First-principles data

compound	symmetry	system	method	remark	top optical phonon [cm-1]	experiment
rhombohedral KO3Br	R3m	-1% isotropic strain within the (0001) plane	DFT (PBE)	without LO-TO splitting	760	-
PbAs2Se2Te2	R-3m	-	rVV10	without LO-TO splitting	194	-
rutile tin(IV) oxide	P4_2/mnm	+3% isotropic strain within the (001) plane	PET-OMat-S (machine-learned potential)	without LO-TO splitting	655	unstrained SnO2 (rutile, P42/mnm): highest zone-centre phonon = 777 cm⁻¹ (single crystal, B2g mode)
rhombohedral ordered Mg0.5Zn0.5HfO3	R3	-	r2SCAN+rVV10	without LO-TO splitting	677	-
α-titanium	P6_3/mmc	+1.5% biaxial (0001) strain at constant perpendicular cell length	DFT (PBE)	without LO-TO splitting	171	-
hexagonal beryllium	P6_3/mmc	-1.6% isotropic strain within the (0001) plane	optB86b-vdW	without LO-TO splitting	697	-
cubic MnTlCs2F6	Fm-3m	-	PET-OMat-S (machine-learned potential)	without LO-TO splitting	412	-
orthorhombic ordered In0.5Ga0.5P0.5As0.5	Pmm2	-	PET-OMAD-S (machine-learned potential)	without LO-TO splitting	315	-
cubic TiRu2Nb	Fm-3m	-	PET-MAD-S 1.6 (machine-learned potential)	without LO-TO splitting	247	-
rutile (titanium(IV) oxide)	-	+1.5% isotropic strain within the (001) plane	DFT (r2SCAN)	without LO-TO splitting	785	unstrained TiO2 (rutile, P42/mnm): highest zone-centre phonon = 826 cm⁻¹ (single crystal, B2g mode)
orthorhombic ordered Si0.5Ge0.5	Pmma	-1% isotropic strain within the (100) plane	rSCAN	without LO-TO splitting	490	Si0.5Ge0.5 (diamond-type random alloy, Fd-3m): highest zone-centre phonon = 490 cm⁻¹ (film, 300 K, Raman scattering)
tetragonal zirconium(IV) oxide	P4_2/nmc	+3.6% isotropic strain within the (001) plane	vdW-DF	without LO-TO splitting	581	unstrained ZrO2 (tetragonal, P42/nmc): highest zone-centre phonon = 648 cm⁻¹ (powder, Raman spectroscopy)
rock-salt caesium chloride	Fm-3m	-	WC	without LO-TO splitting	115	CsCl (Pm-3m): highest zone-centre phonon = 101 cm⁻¹ (film, far-infrared transmission)
zinc-blende BP	F-43m	+3% uniaxial strain along [111]	PBE+D3(BJ)	without LO-TO splitting	813	unstrained BP (zinc blende, F-43m): highest zone-centre phonon = 794 cm⁻¹ (300 K, Raman scattering)
orthorhombic Ru2LaKO6	Amm2	+1.2% isotropic strain within the (001) plane	DFT (PBEsol)	without LO-TO splitting	747	-
orthorhombic Ni6CoMn	Pmm2	-	MEAM (force field)	without LO-TO splitting	296	-